First-principles data

PET-OMat-S (machine-learned potential) run on AuRuTi4 [#123] finished: average volume per atom = 16.3 A^3/atom
HSE06 run on ZnCd2SSe2 [#36] finished: average volume per atom = 25.7 A^3/atom
HSE06 run on Hf4Mo [R-3m] finished: average volume per atom = 20.8 A^3/atom
HSE06+D3 run on P [#166] finished: average volume per atom = 28.5 A^3/atom; vs expt.: P (Cmce): volume = 19.03 Å³/atom (293 K, diffraction)
vdW-DF3-opt2 run on AlHg2LiSe4 [#82] finished: average volume per atom = 26.1 A^3/atom
LDA run on C5As4 [R3c], at 6 GPa finished: average volume per atom = 11.9 A^3/atom
PBEsol run on InSr [#221] finished: average volume per atom = 32.0 A^3/atom
LDA run on AuNi [#166] finished: average volume per atom = 13.7 A^3/atom
PBEsol run on NbBiO4 [#36], +1% uniaxial strain along [100] finished: average volume per atom = 13.7 A^3/atom; vs expt.: unstrained NbBiO4 (P-1): volume = 13.55 Å³/atom (diffraction)
rev-vdW-DF2 run on HBr3 [#11] finished: average volume per atom = 27.9 A^3/atom
r2SCAN run on TiPd [P4/nmm] finished: average volume per atom = 15.8 A^3/atom; vs expt.: TiPd (Pm-3m): volume = 16.08 Å³/atom (diffraction)
vdW-DF2 run on ReHfSe3Te [#156] finished: average volume per atom = 27.7 A^3/atom
r2SCAN+D3(BJ) run on C4Cl6Ge2O4Ru [P21/c], at 4 GPa finished: average volume per atom = 17.8 A^3/atom; vs expt.: C4Cl6Ge2O4Ru (P21/c) at ambient pressure: volume = 22.58 Å³/atom (diffraction)
HSE06+D3(BJ) run on OsO2F4 [#169] finished: average volume per atom = 14.4 A^3/atom
r2SCAN run on CaAgAsS4 [C2] finished: average volume per atom = 26.2 A^3/atom
PET-MAD-S 1.6 (machine-learned potential) run on T′-type Ni2La3O6 finished: average volume per atom = 13.6 A^3/atom; vs expt.: volume = 13.83 Å³/atom (298 K, diffraction)